Computed values

r2SCAN run on Bi2Ba2O7 in Imma finished: average volume per atom = 16.4 Å³ per atom
LDA run on ordered Zn0.75Cd0.25Sn2 in Pm-3m finished: average volume per atom = 24.6 Å³ per atom
PET-MAD-S 1.6 (machine-learned potential) run on SnCu2SSe2 in Cmc2_1 finished: average volume per atom = 22.2 Å³ per atom
MS0 run on SnZrRa2O6 in Fm-3m finished: average volume per atom = 14.9 Å³ per atom
r2SCAN run on orthorhombic BeSiN2 in Pna21, -0.8% biaxial strain in the (001) plane finished: average volume per atom = 8.2 Å³ per atom [expt.: unstrained BeSiN2 (Pna21): volume 8.36 Å³/atom (diffraction)]
r2SCAN+D3(BJ)-ATM run on LaYSc2Au4Ga4 in C2/m finished: average volume per atom = 20.1 Å³ per atom
PET-OMAD-S (machine-learned potential) run on WRu5 in P-62m finished: average volume per atom = 13.7 Å³ per atom
vdW-DF3-opt2 run on AuCuIn2O4 in P-6m2, at 4 GPa finished: average volume per atom = 13.9 Å³ per atom
PBEsol run on ScAuAg in I4mm finished: average volume per atom = 17.9 Å³ per atom
HSEsol run on C54 Al2Ru, -1% biaxial strain in the (100) plane finished: average volume per atom = 13.2 Å³ per atom
LDA run on Bi3Rh4Zr4Sb in P-43m finished: average volume per atom = 21.0 Å³ per atom
PBEsol run on MgCdHg2SeTe3 in Cm finished: average volume per atom = 32.6 Å³ per atom
rev-vdW-DF2 run on TiGeO4 in I-4m2, -2.4% biaxial strain in the (001) plane finished: average volume per atom = 11.1 Å³ per atom
HSE06 run on SiGe in P-6m2, at 1.5 GPa finished: average volume per atom = 21.0 Å³ per atom
PBEsol run on MoTa2V3C6 in P4mm finished: average volume per atom = 9.9 Å³ per atom
r2SCAN run on ScSbSe in P4/nmm finished: average volume per atom = 24.4 Å³ per atom
rVV10 run on arsenic selenide in P-3m1, +0.8% biaxial strain in the (0001) plane finished: average volume per atom = 24.9 Å³ per atom [expt.: unstrained As2Se3 (P21/c): volume 25.62 Å³/atom (diffraction)]
HSE06 run on CuLi4NF2 in Immm finished: average volume per atom = 11.9 Å³ per atom
HSE06 run on ZrNiF6 in Fm-3m, -1.5% biaxial strain in the (001) plane finished: average volume per atom = 15.7 Å³ per atom
r2SCAN run on beta1-Cu3Al in Fm-3m, -0.75% uniaxial strain along [111] finished: average volume per atom = 12.0 Å³ per atom
MACE-MPA-0 (machine-learned potential) run on Ir3Cr in Pm-3m, +3% uniaxial strain along [111] finished: average volume per atom = 14.3 Å³ per atom
GAM run on Ti3Pb in P63/mmc finished: average volume per atom = 18.8 Å³ per atom
r2SCAN run on tetragonal YC2 in I4/mmm, -2% uniaxial strain along [110] finished: average volume per atom = 13.7 Å³ per atom [expt.: unstrained YC2 (I4/mmm): volume 13.95 Å³/atom (diffraction)]
rVV10 run on YAsSe4 in P-1, at 0.5 GPa finished: average volume per atom = 27.3 Å³ per atom
HSE06 run on ordered Al0.5In0.5GaS2Se in P1, +2.4% uniaxial strain along [010] finished: average volume per atom = 24.7 Å³ per atom
rVV10 run on Pb2SrO2F2 in C2/m finished: average volume per atom = 19.8 Å³ per atom
HSE06 run on Cs3SO4H in P-43m finished: average volume per atom = 24.3 Å³ per atom
PBEsol run on RuNaF6 in R-3 (remark: doubtful: it relaxed to a cell whose proportions differ from the given one's by over 8%) finished: average volume per atom = 16.7 Å³ per atom
LDA run on In4NAs3 in P3m1, at 3 GPa finished: average volume per atom = 23.3 Å³ per atom
MACE-MPA-0 (machine-learned potential) run on ordered Mg0.25Cd0.75Se in P-43m finished: average volume per atom = 29.4 Å³ per atom
PBEsol run on Pb5Sn3Rh4 in P-43m finished: average volume per atom = 22.7 Å³ per atom
r2SCAN+rVV10 run on IrGe2 in Fm-3m finished: average volume per atom = 17.1 Å³ per atom